With r²SCAN+U, we obtain for SrTiV3O10 (P-1) a ρ of 3.80 g/cm^3 and an energy above the convex hull of competing phases of 27 meV per atom.
Calculations on Ga4Co5Fe (R-3m) (double counting: fixed, bands: r2scan, kelvin: 600) with r²SCAN+DMFT at 600 K with a fixed double counting, paramagnetic, with an assumed rate for phonons (remark: sensitive to the assumed scattering) yield a paramagnetic-state thermoelectric power at 600 K from dynamical mean-field theory of -32 uV/K.
Calculations on CsO3 (P21/c) with r2SCAN meta-GGA (remark: the magnetic order is undecided) yield a magnetization M of 0.00 Bohr magnetons per atom.
With r2SCAN meta-GGA, we obtain for the (0001) surface plane of Zn4Ni3Li2 (P-3m1) (NSP calculation) an E_surf of 0.69 J m⁻².
With r²SCAN+U, we obtain for Ga2MnO4 (Fd-3m) (temperature: 300) a Γ_4ph/Γ_total of heat-carrying phonons at 300 K (r2SCAN+U, BTE) of 4.0 % and a MFP above which phonons contribute half of κL at 300 K from the Boltzmann transport equation with r²SCAN+U of 109.4 nm.
With derived from HSE06, and from the Bethe-Salpeter equation (on r²SCAN's bands, from G0W0's gap), with any spin-orbit correction, we obtain for o-HfO2 (Pca21) a first bright exciton energy with spin-orbit correction of 6.07 eV.
Calculations on In2IrPr (Cmcm) with r2SCAN meta-GGA yield a ρ of 10.15 g/cm^3, an energy above the convex hull of competing phases of -13 meV per atom and a DOS(EF) of 0.60 per eV per atom.
With r²SCAN, with independent particles, we obtain for In3Ba9O2 (P-3m1) a film extinction coefficient at 193 nm of 0.96 and a refractive index n of the film at 193 nm of 0.74.
With HSEsol, we obtain for alpha-BiB3O6 (C2) a computed band gap Eg of 5.34 eV. In the lab, it shows a band gap of 4.55 eV (single crystal).
With r2SCAN meta-GGA, we obtain for OsMoV2 (Fm-3m) a spin polarization of the current (negative for minority spin) of 0.00 %, a minimum plasma energy ħω_p over all directions of 3.83 eV, a largest principal plasma frequency of 3.83 eV, a bulk resistivity times mean free path, ρ0λ of 17.3 10⁻¹⁶ Ω m², a product of bulk resistivity and mean free path along the most favourable axis of 17.3 10⁻¹⁶ Ω m² and a (ρλ)_max (worst axis) of 17.3 10⁻¹⁶ Ω m².
Calculations on Sn2CuNa (Cmcm) with r2SCAN meta-GGA yield a cell volume per atom of 22.6 Å^3/atom.
With DFT (PBEsol), we obtain for chalcopyrite ZnGeP2 (temperature: 300) a lattice thermal conductivity along the most conductive direction at 300 K from the Boltzmann transport equation with PBEsol of 40.74 W m-1 K-1, a PBEsol-BTE mean phonon thermal conductivity at 300 K neglecting phonon-isotope scattering of 44.85 W m-1 K-1, a relative contribution of four-phonon processes to the scattering of heat-carrying modes at 300 K, from the Boltzmann transport equation with the PBEsol functional of 12.2 %, a phonon mean free path at 50% cumulative lattice thermal conductivity at 300 K (BTE, PBEsol) of 442.6 nm, a phonon thermal conductivity in the a direction at 300 K from the BTE with PBEsol force constants of 40.57 W m-1 K-1 and a κL along b at 300 K (BTE, PBEsol) of 40.57 W m-1 K-1. As measured, it has a thermal conductivity of 35 W/(m K) (in the basal plane, 300 K).
With MPB, on r²SCAN with the gap of HSE06, we obtain for K4ZnW3O12 (P-1) a smallest centre-to-centre separation of a waveguide pair at λ = 633 nm of 1791 nm.
Calculations on Ta2Ba4O9 (P321) (temperature: 300) with r2SCAN meta-GGA yield a κL along the highest-κ direction at 300 K (r2SCAN, BTE) of 1.49 W m-1 K-1, a mean κ_lat at 300 K with no phonon–isotope scattering (r2SCAN phonon BTE) of 1.41 W m-1 K-1, a four-phonon contribution to the total scattering rate of heat-carrying phonons at 300 K (BTE, r2SCAN) of 10.5 %, a mean free path above which phonons carry half of the heat at 300 K (Boltzmann transport, r²SCAN) of 25.6 nm, a κL along a at 300 K (BTE, r2SCAN) of 1.36 W m-1 K-1 and a BTE-calculated b-direction phonon thermal conductivity κph at 300 K in r2SCAN of 1.36 W m-1 K-1.
Calculations on Th3SiBi2 (Fddd) with r²SCAN+rVV10 yield a magnetization M of 0.00 Bohr magnetons per atom.
With r²SCAN+rVV10, we obtain for In5NaS8 (F-43m) a κL along a at 300 K (BTE, r2SCAN) of 1.80 W m-1 K-1, a BTE-calculated b-direction phonon thermal conductivity κph at 300 K in r2SCAN of 1.80 W m-1 K-1, a lattice thermal conductivity along the c axis at 300 K (BTE, r2SCAN) of 1.80 W m-1 K-1, a mean free path above which phonons carry half of the heat at 300 K (Boltzmann transport, r²SCAN) of 31.4 nm, a mean κ_lat at 300 K with no phonon–isotope scattering (r2SCAN phonon BTE) of 1.80 W m-1 K-1 and a four-phonon contribution to the total scattering rate of heat-carrying phonons at 300 K (BTE, r2SCAN) of 13.0 %.
Calculations on the (310) surface plane of B2 MgLu (Pm-3m) with r2SCAN meta-GGA yield an E_surf of 1.18 J m⁻².
With r2SCAN meta-GGA, we obtain for Hf3TiC4 (Pm-3m) a second-largest principal plasma energy ħω_p as a fraction of the largest of 1, a solar absorption efficiency of a flat surface of 50 %, a luminous transmittance in daylight (10 nm film) of 30 %, a localised surface plasmon Q factor (−ε1/ε2) for 633 nm light of 0.00, a R(633 nm) of 45 % and a reflectivity difference ΔR between polarisations at λ = 633 nm of 0 points.
Calculations on UHSe (P-6m2) with r2SCAN meta-GGA yield a magnetization M of 1.00 Bohr magnetons per atom.
Calculations on Ru6ScP4 (P-6m2) (wavelength: 633, thickness: 10) with r2SCAN meta-GGA yield a lowest principal plasma energy of 2.06 eV, a second-largest principal plasma energy ħω_p as a fraction of the largest of 0.47, a R(633 nm) of 52 %, a localised surface plasmon Q factor (−ε1/ε2) for 633 nm light of 0.00, a CIELAB lightness of 78 and a CIELAB a* of 0.00.
Calculations on the (131) surface of HfCrB4 (Cmmm) with r2SCAN meta-GGA yield an electron work function of 4.61 eV.
Calculations on Ca2MnSnO6 (P21/c) (temperature: 300) with HSE06 hybrid DFT (remark: without scattering by spins) yield a BTE-calculated κ_latt in the direction of easiest heat flow at 300 K (DFT-HSE06) of 7.05 W m-1 K-1, a direction-averaged LTC in the isotopically pure limit at 300 K (phonon BTE at the HSE06 level) of 6.35 W m-1 K-1, a BTE-calculated a-axis lattice thermal conductivity κL at T = 300 K at the HSE06 level of 6.12 W m-1 K-1, a κph,b (300 K, HSE06 BTE) of 5.97 W m-1 K-1 and a c-axis lattice thermal conductivity at 300 K from the Boltzmann transport equation with HSE06 of 6.19 W m-1 K-1.
With r2SCAN meta-GGA, we obtain for La3N2Se (P-3m1) a mean free path above which phonons carry half of the heat at 300 K (Boltzmann transport, r²SCAN) of 15.4 nm and a four-phonon contribution to the total scattering rate of heat-carrying phonons at 300 K (BTE, r2SCAN) of 9.2 %.
Calculations on OsSbSe (P21/c) with r2SCAN meta-GGA yield a magnetization M of 0.00 Bohr magnetons per atom.
With phonons alone in r²SCAN, at 300 K, we obtain for Ga2CuRh (Cmme) a r2SCAN electron mean free path at 300 K, including any spin-orbit correction of 36.9 nm and a r2SCAN electron-phonon resistivity at 300 K, SOC-corrected where applicable of 24.87 micro-ohm cm.
Calculations on CaZnSn2As4 (I-4) with r²SCAN+rVV10 yield a magnetization M of 0.00 Bohr magnetons per atom.
With r2SCAN meta-GGA, we obtain for Sn5Sc2 (Pmmn) a shear modulus μ of 39 GPa and a Young's modulus of 99 GPa.
With r²SCAN+rVV10, we obtain for GaZnAgTe3 (Cm) a ρ of 5.86 g/cm^3, an energy above the convex hull of competing phases of 16 meV per atom and a cohesion energy of 2.91 eV/atom.
Calculations on AlHg2CuS4 (I-4) (temperature: 300) with Boltzmann equation in PBEsol yield an isotropic average of κph at T = 300 K from the Peierls-Boltzmann equation at the PBEsol level of 1.25 W m-1 K-1, a lattice thermal conductivity along the least conductive direction at 300 K (BTE, PBEsol) of 1.16 W m-1 K-1, a lattice thermal conductivity anisotropy κ_max/κ_min at 300 K (PBEsol, BTE) of 1.12, a phonon ⟨Γ/ω⟩ at 300 K (PBEsol, BTE) of 3.45 % and a relative contribution of phonon coherences to the lattice thermal conductivity at 300 K (BTE, PBEsol) of 7.34 %.
Calculations on ZnSr2TeO6 (R-3) with r²SCAN+U yield a computed direct gap Eg^dir of 2.46 eV. Experimentally, ZnSr2TeO6 (C2/m) has a band gap of 4.14 eV (powder, 298 K, diffuse reflectance).
Calculations on Ga2SbS4 (P4/nnc) with r²SCAN+rVV10 yield a shear modulus μ of 24 GPa and a Young's modulus of 57 GPa.
With DFT (PBEsol), we obtain for Ta2Cr2C3 (C2/m) (wavelength: 555, thickness: 200) a b* component in CIE L*a*b* color space of 2, a chroma of 4, a solar absorption efficiency of a flat surface of 42 %, a luminous transmittance in daylight (200 nm film) of 0.00 %, a width of the photon-energy range with indefinite permittivity of 0.00 eV and a reflectivity difference ΔR between polarisations at λ = 555 nm of 8 points.